Al₂O₃ (alumina) [R3m, no. 160], +1.2% uniaxial strain along [0001] | DFT (PBEsol) (remark: without LO-TO splitting) | highest Γ-point phonon frequency 865 1/cm; vs lab value: unstrained Al2O3 (corundum, R-3c): highest zone-centre phonon = 751 cm⁻¹ (ceramic, Raman backscattering)
ordered In₀.₂₅Ga₀.₅Al₀.₂₅P [P4̄m2, no. 115], +4.5% uniaxial strain along [001], other dimensions held | DFT (PBEsol) (remark: without LO-TO splitting) | highest Γ-point phonon frequency 422 1/cm